Calculated properties

compound  space group  observed  method  result
YFe$_3$  R-3m  ordered moment = 1.77 μB (polycrystal, for Fe, 2 K, mean over Fe sites)  r²SCAN+D4  spin moment of Y 0.53 μB; spin moment of Fe 2.68 μB
hcp yttrium  P6$_3$/mmc  -  revPBE  spin moment of Y 0.00 μB